{"compound": "Nb4CN2", "space_group": "C2/m", "method": "r2SCAN", "calculated E_gap [eV]": 0.0}
{"compound": "NiTaB", "space_group": "Pnma, orthorhombic", "method": "r2SCAN", "magnetization M [μ_B/atom]": 0.0}
{"compound": "thortveitite-type scandium disilicate", "lab value": "volume 11.47 Å³/atom (diffraction)", "method": "r2SCAN", "cell volume per atom [Å³ per atom]": 12}
{"compound": "η-Zn2Mg", "space_group": "P63/mmc, hexagonal", "method": "r2SCAN", "Ep,mid/Ep,max of the three principal plasma energies": 1, "solar-weighted absorptance of a planar surface [%]": 23, "T_vis (daylight, 10 nm thick film) [%]": 10, "−ε1/ε2 at 800 nm": 0.35, "R at 800 nm [%]": 74, "absolute reflectance anisotropy between polarizations at 800 nm [points]": 8}
{"compound": "TiFe2Sb", "space_group": "Fm-3m, cubic", "system": "double counting: fixed, bands: r2scan, kelvin: 600", "method": "r²SCAN+DMFT at 600 K with a fixed double counting", "resistivity change with the assumed scattering rate scaled by 0.1 [%]": 4, "electronic contribution to the thermal conductivity of the paramagnetic phase at 600 K (DMFT) [W m⁻¹ K⁻¹]": 2.7}
{"compound": "AlPd2", "space_group": "Fm-3m, cubic", "system": "(111) facet", "method": "PBEsol", "work function [eV]": 4.8}
{"compound": "coesite (silicon dioxide)", "system": "temperature: 300", "lab value": "SiO2 (α-quartz, P3121): thermal conductivity 8.8 W/(m K) (single crystal, along c, 350 K)", "method": "r2SCAN", "phonon thermal conductivity along the c axis at room temperature from r2SCAN Boltzmann transport calculations [W m⁻¹ K⁻¹]": 10.35}
{"compound": "Re4TiN3", "space_group": "P63/mmc, hexagonal", "method": "Meep, on r²SCAN", "wire-grid polarisation extinction ratio for 365 nm light [dB]": 45.3, "wire-grid polarizer transmittance at 365 nm [%]": 61}